DFT results

According to HSE06 hybrid DFT, Ir2FeHf (P4/mmm) (remark: doubtful: the cell isn't fully relaxed) has a net magnetization of 1.0 Bohr magnetons per atom. According to PBEsol+DMFT, LuCrB4 (Cmmm) has a largest local d moment surviving at long times in the paramagnet of 0.210 μ_B, a largest instantaneous d-shell magnetic moment of 1.893 μ_B and a quasi-particle mass in units of the bare band mass of 1.222. At the DFT (PBEsol) level, CoPt2Mo (Cmcm) shows a mean atomic volume of 14 Å³/atom. According to DFT (PBEsol), PdMoTi2 (P4/mmm) has a B_0 of 179 GPa. At the DFT (PBEsol) level, B4P3Sb (Amm2) shows a transverse elastic wave velocity in the polycrystal of 5.630 km/s and a Debye temperature from elastic wave velocities of 782.5 K. According to PET-OMat-S (machine-learned potential), AgPt4CoRu2 (P4/mmm) has a ΔE_f of 0.2 eV/atom. According to BEEF-vdW, stannite-type CZTS (uniaxially strained by +1.5% along [110]) has a mean atomic volume of 21 Å³/atom. Experiment gives unstrained Cu2ZnSnS4 (I-4) a volume of 20.02 Å³/atom (293 K, diffraction). According to r2SCAN meta-GGA, MnCaO2 (P4/mmm) (spin-parallel state) has a mean atomic volume of 12 Å³/atom.